Calculated properties

* Al$_{2}$Mn$_{3}$O$_{6}$ (Cm, No. 8): PBE+U a 5.447 Å, lattice parameter b 3.209 Å, cell parameter along the c axis 14.62 Å, lattice parameter β (conventional cell) 96.70 °
* ZrAl$_{2}$PbO$_{6}$ (P4/mmm, No. 123): SCAN m$_{e}$* 0.72 mₑ
* ScAl5N6 (P3m1): DFT-LDA (remark: doubtful) directionally averaged hole effective mass (harmonic mean) 1.395 mₑ
* CuMgPBr (P4/mmm, No. 123): DFT (PBE) E$_{form}$ -0.25 eV/atom
* ordered Zr$_{0.5}$Ti$_{0.5}$Se$_{2}$ (P2$_{1}$/m, No. 11): DFT-LDA mean atomic volume 20.7 A^3/atom [experiment: Zr0.5Ti0.5Se2 (P2/m): volume = 23.13 Å³/atom (diffraction)]
* GaIn$_{3}$Se$_{3}$S (P3m1, No. 156), (0001)-plane biaxial strain: +1%: PBE+D3(BJ) mean atomic volume 27.7 A^3/atom
* SnOS (P2$_{1}$3, No. 198): DFT (PBEsol) computed VBM–CBM gap 0.22 eV
* ordered Ba0.5Ca0.5Ga2O4 (Imm2), (001) plane strained biaxially by +2%, remaining dimensions unchanged: HSE06@PBE computed VBM–CBM gap 4.81 eV